Computed values

Within HSE03, Pb2SnTiS6 (Fm-3m) is found to have a computed band gap of 0.00 eV.
Within optB86b-vdW, CoFe (Pm-3m) (remark: doubtful) is found to have a density of states within about 0.2 eV of the Fermi level of 3.340 states/eV per atom and a mean Fermi velocity of 1.632 10⁵ m/s.
WZ aluminum arsenide was studied in hybrid DFT (HSE06), where its computed band gap equals 2.39 eV. As measured, AlAs (F-43m) has a band gap of 2.17 eV (300 K).
hexagonal ScCo3B2 (P6/mmm) was studied in MACE-MPA-0 (machine-learned potential), where its volume equals 10.1 Å³ per atom. When it is measured, the volume is 10.27 Å³/atom (diffraction).
corundum-type In2O3 (R-3c) (+2.25% uniaxial strain along [11-20]) was studied in PET-OMat-S (machine-learned potential), where its energy relative to the unstrained cell equals 3.692 meV/atom and its uniaxial stress, positive in tension equals 3.988 GPa.
Within DFT (PBE), cubic RuSi2 (Fm-3m) (on the lattice of CoSi2) is found to have a density of states within about 0.2 eV of the Fermi level of 0.605 states/eV per atom, an elastic constant C11 of 316.3 GPa, an elastic constant C12 of 357.4 GPa and an elastic constant C44 of -40.38 GPa.
Within DFT (PBE), rhombohedral MoCo (R-3m) (remark: not the ground state) is found to have a density of 9.647 g/cm³, a mean distance to the nearest neighbour of 2.647 Å, a lattice constant a of 2.676 Å, a lattice constant c of 12.90 Å and a shortest distance from Mo to another atom of 2.647 Å.
Within DFT (PBEsol), Pt3Ni3Ge2Si (Pm) is found to have a lattice constant a of 6.239 Å, a lattice constant b of 3.473 Å, a lattice constant c of 6.309 Å, a density of 13.00 g/cm³, a mean distance to the nearest neighbour of 2.356 Å and a β of the conventional cell of 119.2 °.
Within DFT (PBEsol), rhombohedral La2Au4AgPb (R-3m) is found to have a density of states within about 0.2 eV of the Fermi level of 0.399 states/eV per atom.
monoclinic Al3PAs2 (Cm) was studied in GFN1-xTB (tight binding), where its volume equals 21.5 Å³ per atom.
monoclinic LuYTa2O8 (C2) was studied in DFT (PBEsol), where its hole mass (harmonic mean over directions) equals 1.820 m_e.
GdInPb (P63/mmc) was studied in DFT (PBE), where its formation energy equals -0.29 eV per atom.